DFT results

| Compound | Symmetry | Case | Functional | Remark | Result | lab value |
|---|---|---|---|---|---|---|
| GdNaSe2(11-20) slab | R-3m | film thickness 8.3 Å | r²SCAN | - | magnetic moment 1.75 μB/atom | - |
| In2Sc6O(111) slab | Fm-3m | film thickness 10.3 Å | HSE06 | - | density of states within about 0.2 eV of the Fermi level 0.872 states/eV per atom | - |
| Bi8AgCu3Pt4 | P-3m1 | - | PET-MAD-S 1.6 (machine-learned potential) | - | elastic constant C44 24.07 GPa; highest zone-centre vibration of the computed cell 204.2 cm⁻¹; energy of mixing from PtAgBi2 and PtCuBi2 in the P-3m1 structure 11.82 meV/atom; Poisson's ratio (Hill average) 0.348; longitudinal speed of sound in a polycrystal 3.036 km/s; transverse speed of sound in a polycrystal 1.465 km/s | - |
| TaW3S2Se6 | P3m1 | neutral Se vacancy (site 2 of 6), 36-atom cell | OFR2 | doubtful: the average over energy may be far from the value at the Fermi level itself, and can even change the other way | density of states within about 0.4 eV of the Fermi level 0.228 states/eV per atom | - |
| TiCr4Se8 | P-3m1 | - | PBEsol | - | density of states within about 0.4 eV of the Fermi level 0.473 states/eV per atom; spin polarisation near the Fermi level 43.92 %; largest spin moment on one atom 2.670 μB | - |
| CuPd7As2 | I4/mmm | - | PBEsol | - | formation energy -0.27 eV/atom | - |
| CoRuScP2(100) slab | I-4m2 | film thickness 7.6 Å | LDA | doubtful: it includes the strain energy of another functional's geometry | surface energy 2.19 J/m2 | - |
| Zn2RhTi3 | P4mm | - | PBEsol | - | elastic constant C33 162.9 GPa; elastic constant C44 109.0 GPa; Poisson's ratio (Hill average) 0.327 | - |
| MgAu2Bi | P4/mmm | - | PBEsol | doubtful | density of states within about 0.4 eV of the Fermi level 0.351 states/eV per atom | - |
| ordered Ga0.8Al0.2As0.4Sb0.6 | Cm | neutral point defect V_{Sb} (next to 4 Ga), 30 atoms per supercell | PBEsol+D3(BJ) | - | calculated gap between filled and empty levels 0.000 eV | - |
| Cu5Si2S7 | P1 | As substituting for Si, 1 in 4 | r²SCAN | - | density of states within about 0.4 eV of the Fermi level 0.384 states/eV per atom | - |
| Al5CuNi3Ir(110) slab | P4mm | film thickness 4.1 Å | HSE06 | - | work function 4.80 eV | - |
| ScAuSn | P-62m | - | HSE06 | - | formation energy -0.67 eV/atom | - |
| CaLa2Ir | R-3m | (11-20) surface, 6.2 Å film | HSE06 | - | density of states within about 0.2 eV of the Fermi level 0.878 states/eV per atom | - |
| CGeSi3 | Imm2 | - | rVV10 | - | density of states within about 0.4 eV of the Fermi level 0.065 states/eV per atom | - |
| CsRbAuCl | R3m | - | PET-OMAD-S (machine-learned potential) | - | bulk modulus 13 GPa | - |
| Nb2Ta3TiC3 | P3m1 | neutral point defect V_{Ti}, 36 atoms per supercell | r²SCAN | - | mean outward shift of the defect site's first shell of neighbours 0.084 Å; largest shift of a host atom 0.097 Å | - |
| BiSbGe2O7 | C2 | - | PBEsol | - | hole mass (harmonic mean over directions) 1.309 m_e | - |
| Ga6RhSr | P4/mmm | neutral point defect V_{Sr}, supercell size: 32 atoms, reference: pure elements | PBEsol | - | formation energy 3.19 eV | - |
| Pt3PdNb6Ta6 | R3 | - | PBEsol | - | formation energy -0.37 eV/atom | - |
| Co4Fe(110) slab | I4/m | film thickness 13.2 Å | PBEsol | - | calculated band gap 0.00 eV | - |
| ZrAg5 | C2/m | - | r²SCAN | - | density of states within about 0.2 eV of the Fermi level 0.454 states/eV per atom | - |
| Ga3In4Sb7 | R3 | neutral point defect Sb_{i}, 28 atoms per supercell | r²SCAN | - | largest shift of a host atom 1.893 Å | - |
| Ni3Pt4Fe2 | C2/m | neutral point defect V_{Ni} (next to 4 Fe and 8 Pt), 36 atoms per supercell | HSE06 | - | density of states within about 0.4 eV of the Fermi level 0.331 states/eV per atom; spin polarisation near the Fermi level -37.08 %; net spin moment of the cell 43.68 μB; largest spin moment on one atom 3.667 μB | - |
| Zn2RuY | I4/mmm | point defect Al_{Zn}, 1 of 16 replaced | r²SCAN | - | density of states within about 0.4 eV of the Fermi level 0.371 states/eV per atom | - |
| HfFeCo4 | F-43m | Au substituting for Co, 1 in 16 | PBEsol | - | substitution energy 0.78 eV | - |
| Sc4BBi2 | I4/mmm | - | r²SCAN | - | lattice constant a 4.606 Å; lattice constant c 15.10 Å; density 6.308 g/cm³; mean distance to the nearest neighbour 2.519 Å; shortest distance between two atoms 2.303 Å | - |
| kesterite ZnCu2GeS4 | - | - | RS-DDH | - | calculated widest gap near the Fermi level 1.723 eV; calculated gap between filled and empty levels 1.723 eV | band gap = 2.25 eV (single crystal, spectroscopic ellipsometry at room temperature) |
| TiPd2Sn | I4/mmm | - | rev-vdW-DF2 | doubtful: it includes the strain energy of another functional's geometry | formation energy -0.52 eV/atom | - |
| perovskite CrInO3(001) slab | - | film thickness 5.2 Å | HSE06 | not the ground state | calculated band gap 2.13 eV | - |
| InZnF5 | C2/c | neutral point defect He_{i}, supercell size: 28 atoms, reference: pure elements | PBEsol | - | formation energy 0.36 eV | - |
| Rh5VSc2B2 | P4/mbm | neutral point defect Rh_{V}, supercell size: 40 atoms, reference: pure elements | r²SCAN | - | formation energy 1.25 eV | - |